Q: What does r2SCAN, at 300 K with vibrations give for CsVN2 (Fd-3m)?
A: The r2SCAN volume at 300 K including vibrational effects is 18.09 A^3/atom.

Task: estimate the r2SCAN+rVV10, at 300 K with vibrations result for Cs2AgNbTe4 (P-1).
Answer: r2SCAN volume at 300 K including vibrational effects 40.34 A^3/atom

Task: estimate the r2SCAN, at 300 K with vibrations result for scheelite ZrGeO4.
Answer: r2SCAN volume at 300 K including vibrational effects 10.57 A^3/atom
When it is measured, the volume is 10.41 Å³/atom (diffraction).

Task: estimate the r2SCAN, at 300 K with vibrations result for CdAl2S4 (Cmcm).
Answer: r2SCAN volume at 300 K including vibrational effects 23.74 A^3/atom
In the lab, CdAl2S4 (I-4) shows a volume of 22.82 Å³/atom (diffraction).

Q: What does r2SCAN, at 300 K with vibrations give for MgTi(BO3)2 (R-3)?
A: The r2SCAN volume at 300 K including vibrational effects is 9.22 A^3/atom.

Q: What does r2SCAN, at 300 K with vibrations give for ZnCo2O4 (P2/m)?
A: The r2SCAN volume at 300 K including vibrational effects is 9.60 A^3/atom.

Task: estimate the r2SCAN, at 300 K with vibrations result for CaPt3O6 (Cmmm).
Answer: r2SCAN volume at 300 K including vibrational effects 11.99 A^3/atom

Q: What does r2SCAN, at 300 K with vibrations give for Lu2MoO6 (P2/c)?
A: The r2SCAN volume at 300 K including vibrational effects is 11.99 A^3/atom.

Task: estimate the r2SCAN, at 300 K with vibrations result for Zn2Sc2O5 (R3m).
Answer: r2SCAN volume at 300 K including vibrational effects 12.31 A^3/atom

Task: estimate the r2SCAN, at 300 K with vibrations result for CaGa2N2 (R-3m).
Answer: r2SCAN volume at 300 K including vibrational effects 13.37 A^3/atom

Q: What does r2SCAN, at 300 K with vibrations give for inverse Heusler Fe2CoGa?
A: The r2SCAN volume at 300 K including vibrational effects is 11.94 A^3/atom.
Experimentally, Fe2CoGa (Fm-3m) has a volume of 11.99 Å³/atom (diffraction).

Task: estimate the r2SCAN, at 300 K with vibrations result for CoO2 (Pnnm).
Answer: r2SCAN volume at 300 K including vibrational effects 8.55 A^3/atom
As measured, CoO2 (Cm) has a volume of 10.12 Å³/atom (diffraction).

Q: What does r2SCAN, at 300 K with vibrations give for zinc-blende AlAs (F-43m)?
A: The r2SCAN volume at 300 K including vibrational effects is 23.03 A^3/atom.
In experiments on AlAs (F-43m), the volume is 22.67 Å³/atom (diffraction).

Q: What does r2SCAN, at 300 K with vibrations give for Cs2CaCdF6 (Fm-3m)?
A: The r2SCAN volume at 300 K including vibrational effects is 18.49 A^3/atom.

Q: What does r2SCAN, at 300 K with vibrations give for Lu3Ga2Al3O12 (Ia-3d)?
A: The r2SCAN volume at 300 K including vibrational effects is 10.98 A^3/atom.

Task: estimate the r2SCAN, at 300 K with vibrations result for KSrBi (Pnma).
Answer: r2SCAN volume at 300 K including vibrational effects 42.85 A^3/atom

Task: estimate the r2SCAN, at 300 K with vibrations result for Be2SiO4 (I-42d).
Answer: r2SCAN volume at 300 K including vibrational effects 8.21 A^3/atom
Experiment gives Be2SiO4 (R-3) a volume of 8.75 Å³/atom (298 K, diffraction).

Q: What does r2SCAN+rVV10, at 300 K with vibrations give for Cu4Mn13Al11Te32 (P-4)?
A: The r2SCAN volume at 300 K including vibrational effects is 30.18 A^3/atom.

Q: What does r2SCAN, at 300 K with vibrations give for YMo(BO3)2 (R-3)?
A: The r2SCAN volume at 300 K including vibrational effects is 11.03 A^3/atom.

Task: estimate the r2SCAN, at 300 K with vibrations result for Cu4ZnSn (F-43m).
Answer: r2SCAN volume at 300 K including vibrational effects 14.06 A^3/atom

Task: estimate the r2SCAN, at 300 K with vibrations result for Mg3IrO6 (R-3).
Answer: r2SCAN volume at 300 K including vibrational effects 10.97 A^3/atom

Q: What does r2SCAN+rVV10, at 300 K with vibrations give for NaBC (P63/mmc)?
A: The r2SCAN volume at 300 K including vibrational effects is 9.55 A^3/atom.

Q: What does r2SCAN, at 300 K with vibrations give for UCoC2 (P4/nmm)?
A: The r2SCAN volume at 300 K including vibrational effects is 11.18 A^3/atom.

Q: What does r2SCAN, at 300 K with vibrations give for La6Mg23Bi (Fm-3m)?
A: The r2SCAN volume at 300 K including vibrational effects is 27.07 A^3/atom.

Q: What does r2SCAN, at 300 K with vibrations give for Ba4Re6O19 (I23)?
A: The r2SCAN volume at 300 K including vibrational effects is 14.39 A^3/atom.

Q: What does r2SCAN, at 300 K with vibrations give for YIn2 (I41/amd)?
A: The r2SCAN volume at 300 K including vibrational effects is 25.82 A^3/atom.

Q: What does r2SCAN, at 300 K with vibrations give for MgHgO2 (R-3m)?
A: The r2SCAN volume at 300 K including vibrational effects is 13.52 A^3/atom.

Q: What does r2SCAN, at 300 K with vibrations give for NbCo (Pm-3m)?
A: The r2SCAN volume at 300 K including vibrational effects is 14.72 A^3/atom.

Task: estimate the r2SCAN, at 300 K with vibrations result for AlB2-type GdB2.
Answer: r2SCAN volume at 300 K including vibrational effects 12.59 A^3/atom

Q: What does r2SCAN, at 300 K with vibrations give for ScAsO4 (Cmmm)?
A: The r2SCAN volume at 300 K including vibrational effects is 10.66 A^3/atom.

Task: estimate the r2SCAN+rVV10, at 300 K with vibrations result for ZnIn2GeN4 (I-4).
Answer: r2SCAN volume at 300 K including vibrational effects 13.32 A^3/atom

Task: estimate the r2SCAN, at 300 K with vibrations result for RhIrB2 (P-6m2).
Answer: r2SCAN volume at 300 K including vibrational effects 10.40 A^3/atom